GaZnTi₂ (#123) was studied in DFT-HSE06, where its Debye temperature from elastic constants equals 413.8 K.
Within r²SCAN+SOC, ZrAu2Ga (I4/mmm) is found to have an average DOS within approximately ±0.2 eV of the Fermi level of 0.437 states/eV per atom and an average Fermi velocity of 6.094 10⁵ m/s.
ZnZrGe₂ (#129) was studied in LDA (VWN) (remark: doubtful), where its average DOS within approximately ±0.2 eV of the Fermi level equals 0.215 states/eV per atom.
Within MACE-MPA-0 (machine-learned potential), MnIrCaSi₂ (#119) is found to have a cell volume per atom of 16.7 A^3/atom.
Within DFT-HSE06, ordered Cs₀.₇₅Rb₁.₂₅Se (#6) (fixed Cs₃Rb₅Te₄ cell) (remark: without LO-TO splitting) is found to have a highest-frequency Γ mode without LO–TO splitting of 102 1/cm.
Cu₂NiFe (#99) was studied in PET-OMat-S (machine-learned potential) (remark: without LO-TO splitting), where its highest-frequency Γ mode without LO–TO splitting equals 276 1/cm.
Ta2VMoGa2 (P-4m2) was studied in DFT-HSE06, where its formation enthalpy equals -0.29 eV per atom.
Within HISS, LuKFr₂I₆ (#225) is found to have a calculated min. direct gap of 4.859 eV.
BiTi₂NaO₆ (#146) was studied in SevenNet-0 (machine-learned potential), where its highest Gamma-point phonon wavenumber of the calculated cell equals 756.0 1/cm.
Within PBEsol+DMFT, Co4CuAgAl2 (Cmmm) (+1.5% biaxial strain in the (001) plane) is found to have a highest long-lived on-site d-electron moment in the paramagnetic (PM) phase of 0.963 μB, a largest unscreened (instantaneous) d-shell local moment of 1.597 μB and an effective mass enhancement of 3.080.
Ge7Si3C4 (R3m) was studied in DFT-r2SCAN (remark: without LO-TO splitting), where its highest-frequency Γ mode without LO–TO splitting equals 874 1/cm.
BeSiSb₂ (#122) was studied in DFT-PBEsol, where its cell volume per atom equals 24.1 A^3/atom.
GaAgFr₂F₆ (#225) ((111) in-plane biaxial strain of +1.5%) was studied in r²SCAN+D3(BJ)-ATM, where its calculated min. direct gap equals 3.358 eV.
Within r²SCAN+D3(BJ)-ATM, Sc₄SbTe₄ (#12) is found to have an average DOS within approximately ±0.2 eV of the Fermi level of 0.336 states/eV per atom.
Within DFT-PBEsol, PdSr₂TeO₆ (#12) is found to have a static dielectric constant of 12.7.
Within PET-OMat-S (machine-learned potential), Mn₃FeB₂ (#42) (+2% (001) biaxial strain, out-of-plane dimension fixed) (remark: without LO-TO splitting) is found to have a highest-frequency Γ mode without LO–TO splitting of 564 1/cm.
Within DFT-r2SCAN, Sn₂Ag₃CuY₄ (#8) (remark: doubtful: the cell and its end members may not have kept one structure) is found to have a ΔE_mix vs. Cmmm Y₂Cu₂Sn and Cmmm Y₂Ag₂Sn of 11.38 meV per atom.
Within MACE-MPA-0 (machine-learned potential), Cu₂Nb (#139) (fixed NbNi₂ cell) is found to have a softest optical mode frequency at q = 0 (negative if unstable) of 186.4 1/cm.
Within vdW-DF-cx, PbMnO₃ (#148) is found to have a calculated electronic band gap of 1.64 eV.
Within B3PW91, Ga₂Se₂Te (#109) (under uniaxial strain of +0.5% in the [001] direction) is found to have a cell volume per atom of 29.9 A^3/atom. Experimentally, unstrained Ga2Se2Te (I41md) has a volume of 28.26 Å³/atom (diffraction).
Within vdW-DF-C09, Zn₂In₇ (#162) (fixed In₇Pb₂ cell) is found to have a softest optical mode frequency at q = 0 (negative if unstable) of -36.03 1/cm.
KRhSe2 (R-3m) was studied in DFT (LDA), where its directionally averaged hole effective mass (harmonic mean) equals 1.091 mₑ.
Na2CaGeCl6 (R3) (-2.25% biaxial strain in the (0001) plane) was studied in DFT-PBEsol, where its static dielectric constant equals 11.4.
Within DFT-r2SCAN, VB₂ (#166) (under uniaxial strain of +1.6% in the [0001] direction) is found to have an average DOS within approximately ±0.2 eV of the Fermi level of 0.191 states/eV per atom, a strain-induced change in total energy of 3.696 meV per atom and a uniaxial normal stress (compression negative) of 8.549 GPa.
Within DFT-HSE06, PbZn3Te4 (R3m) (on the lattice of HgZn3Te4) (remark: without LO-TO splitting) is found to have a highest-frequency Γ mode without LO–TO splitting of 202 1/cm.
Mg₂HgS₂Se (#160) was studied in optB88-vdW, where its cell volume per atom equals 25.2 A^3/atom.
Al₂GaAs₃ (#157) was studied in PET-MAD-S 1.6 (machine-learned potential), where its C44 equals 32.01 GPa, its Voigt-Reuss-Hill Poisson ratio ν_VRH equals 0.255, its empirical Vickers hardness estimate equals 5.989 GPa, its isotropic aggregate VP equals 5.357 km s⁻¹, its S-wave velocity of the polycrystalline material equals 3.070 km s⁻¹ and its Debye temperature from elastic constants equals 357.5 K.
Within HLE17, ReMoS₃Se (#156) is found to have an average DOS within approximately ±0.2 eV of the Fermi level of 0.658 states/eV per atom.
Within PET-MAD-S 1.6 (machine-learned potential), Mg₅Hf (#65) is found to have a formation enthalpy of 0.11 eV per atom.
Within DFT-PBEsol, B19 WIr (Pmma) (-0.75% biaxial strain in the (100) plane) is found to have a softest optical mode frequency at q = 0 (negative if unstable) of 99.91 1/cm.
Cs2NaInBr2Cl4 (I4/mmm) was studied in DFT-PBEsol, where its formation enthalpy equals -1.66 eV per atom.
Within DFT-r2SCAN, Ag4SnSb (C2/m) is found to have a calculated electronic band gap of 0.00 eV.